DFT results

Crystal	Space group	System	Functional	Result	observed
iridium disulphide (IrS₂)	#62	-	optB86b-vdW	a-axis length 19.926 angstrom; unit-cell edge length b 3.591 angstrom; cell length c 5.654 angstrom	a = 19.791, b = 3.567, c = 5.624 Å (diffraction, on the paper's own axes)
Tl2Ba2CaCu2O8	I4/mmm	-	rVV10	total magnetic moment per atom 0.00 μB per atom	-
PbVO₃Cl	#62	-	vdW-DF-cx	enthalpy of formation -1.99 eV atom⁻¹	-
Li₂ZnGe	#216	-	BLYP	enthalpy of formation -0.35 eV atom⁻¹	-
β-cadmium tellurite	#62	-	HSEsol	volume 14.6 A^3/atom	volume 14.95 Å³/atom (293 K, diffraction)
rhombohedral dibismuth tritelluride	-	-	HSEsol	ω_max(Γ) with LO-TO splitting 149 cm^-1	-
BaSm₂CuO₅	#62	-	HSEsol	volume 14.0 A^3/atom	volume 14.42 Å³/atom (diffraction)
cubic strontium difluoride	-	-	PBE0	high-frequency dielectric constant ε∞ 2.09	electronic permittivity 2.07 (fluorite)
rhombohedral caesium germanium iodide	-	geometry optimized at the r²SCAN+rVV10 level	G0W0 from r2SCAN	calculated bandgap 1.43 eV	band gap 1.63 eV
α-moly disilicide	-	-	DFT (LDA)	a-axis length 3.174 angstrom; cell length c 7.777 angstrom	a = 3.19, c = 7.83 Å (C11b)
X2-yttrium monosilicate	#15	-	r2SCAN+rVV10	volume 13.2 A^3/atom	volume 13.83 Å³/atom (diffraction)
Zn₃In₂S₆	#156	-	revPBE	enthalpy of formation -0.59 eV atom⁻¹	-